Within r²SCAN, the (001) surface of Sc4TiN5 [I4/m] is found to have a surface formation energy of 1.4 J/m2.

As measured, CoCO3 (R-3c) has a volume of 9.39 Å³/atom (diffraction). Within r²SCAN, cobalt carbonate (CoCO3) [#167] is found to have a cell volume per atom of 9 Å3/atom.

Within r2SCAN's bands fitted to HSE06's (with spin-orbit coupling), InBi3Te6 [#160] (temperature: 300, bands: hse06, doping: 19) is found to have a HSE06+SOC band gap of the bands used (negative for band overlap) of 0.03 eV.

zirconium nitride (ZrN) [#194] was studied in G₀W₀@r2SCAN, where its G0W0 band narrowing at the Fermi level (r2SCAN starting point) equals -2 %, its occupied quasiparticle bandwidth from one-shot GW on r2SCAN equals 7.99 eV and its quasiparticle residue ZF at the Fermi surface in G₀W₀ starting from r2SCAN equals 0.725.

Within r²SCAN, Ni2Se [#63] is found to have a mass density of 6.78 g cm⁻³, an energy above the convex hull of competing phases of 50 meV per atom, an E_coh of 4.12 eV/atom and an electronic DOS g(EF) of 0.68 per eV per atom.

InSb2Te [#164] was studied in LDA, where its cell volume per atom equals 32 Å3/atom.

BiAlCdTe [#160] was studied in B3LYP, where its computed band-gap energy equals 0.6 eV.

Within r²SCAN, Ga2SbP [I-42d] is found to have a bulk elastic modulus of 68 GPa.

InGd3O6 [#206] (gap: HSE06, wavelength: 589, thickness: 500) was studied in r2SCAN with independent particles and HSE06's gap, where its polarization anisotropy of the absorption onset equals 0.00 eV, its absorption coefficient at 589 nm equals 0.00 per μm, its theoretical maximum solar cell efficiency for a film 500 nm thick equals 0.3 %, its high-frequency dielectric constant ε∞ in the independent-particle approximation equals 3.89 and its Abbe's number equals 34.0.

Within r²SCAN, Cd3Zr2 [#139] is found to have a bulk elastic modulus of 85 GPa.

FePt5Ga2 [Cmmm] was studied in r²SCAN, where its ΔHf equals -0.5 eV/atom.

Within r²SCAN, RuGdPO [#129] is found to have a mass density of 7.95 g cm⁻³, an energy above the convex hull of competing phases of -78 meV per atom, an E_coh of 6.33 eV/atom and an electronic DOS g(EF) of 0.30 per eV per atom.

AgBTeS [Cc] was studied in HSE06, where its lattice thermal conductivity along the a axis at 300 K from the Boltzmann transport equation with HSE06 equals 1.14 W/(m·K), its lattice contribution to the thermal conductivity along b at 300 K (Boltzmann transport, HSE06 hybrid functional) equals 0.68 W/(m·K), its lattice part of the thermal conductivity parallel to c at 300 K (Boltzmann transport theory, HSE06 hybrid DFT) equals 1.24 W/(m·K), its thermal-conductivity-weighted median phonon mean free path at 300 K from HSE06 BTE calculations equals 3.5 nm, its average isotopically pure lattice thermal conductivity at 300 K (BTE, HSE06) equals 0.99 W/(m·K) and its relative weight of the four-phonon channel in the scattering of phonons that carry heat, from HSE06-based Boltzmann transport at 300 K equals 15.8 %.

InCu4Zr [#216] was studied in r2SCAN+rVV10, where its mass density equals 8.86 g cm⁻³, its energy above the convex hull of competing phases equals 26 meV per atom, its E_coh equals 4.36 eV/atom and its electronic DOS g(EF) equals 0.52 per eV per atom.

Sn3Te2Se(10-10) [#164] was studied in r²SCAN, where its surface formation energy equals 0.2 J/m2.

In2CdGeAs4(102) [#121] was studied in r2SCAN+rVV10, where its surface formation energy equals 0.7 J/m2.

CdMg3S4 [#31] was studied in r2SCAN+rVV10 (remark: without LO-TO splitting), where its highest Γ-point phonon frequency equals 364 cm⁻¹.

Y3SbTe2 [#71] was studied in r2SCAN+rVV10, where its modulus of elasticity in shear equals 34 GPa and its elastic modulus (E) equals 87 GPa.

cubic rubidium nickel fluoride (temperature: 300, grain: 20) was studied in HSE06 (remark: without scattering by spins), where its κL along the highest-κL direction (BTE, HSE06, 300 K) equals 4.34 W/(m·K), its average isotopically pure lattice thermal conductivity at 300 K (BTE, HSE06) equals 4.37 W/(m·K), its lattice thermal conductivity along the a axis at 300 K from the Boltzmann transport equation with HSE06 equals 4.34 W/(m·K), its lattice contribution to the thermal conductivity along b at 300 K (Boltzmann transport, HSE06 hybrid functional) equals 4.34 W/(m·K) and its lattice part of the thermal conductivity parallel to c at 300 K (Boltzmann transport theory, HSE06 hybrid DFT) equals 4.34 W/(m·K).

Within PBEsol, with HSE06's band energies, AgAlTe2 [I-42d] (carriers: electrons) is found to have a μn from full matrix elements, maximum over axes of 1300 cm2/V·s, a basal-plane electron mobility (tetragonal, trigonal or hexagonal crystal) of 1200 cm2/V·s, an electron mobility along the c axis of a tetragonal, trigonal or hexagonal crystal of 1300 cm2/V·s, a weighted mobility of electrons of 65 cm2/V·s, an electron momentum scattering time of 100 fs and a thermopower magnitude at an electron density of 10¹⁸ cm⁻³ from the same model of 220 μV/K.

Within r²SCAN, Pb3MgCa4 [#140] is found to have a cell volume per atom of 30 Å3/atom.

Mg3SrGeN4 [#8] was studied in r2SCANh, where its computed minimum vertical gap between the valence and conduction bands equals 2.45 eV, its computed Eg (with SOC) equals 2.43 eV, its mass density equals 4.10 g cm⁻³ and its energy above the convex hull of competing phases equals 69 meV per atom.

The (001) surface of In2Te3 [Cc] was studied in r2SCAN+rVV10, where its surface formation energy equals 0.6 J/m2.

Within r²SCAN, RuMnSr2O6 [#87] is found to have a mass density of 5.99 g cm⁻³, an energy above the convex hull of competing phases of 11 meV per atom, an E_coh of 5.35 eV/atom and an electronic DOS g(EF) of 0.08 per eV per atom.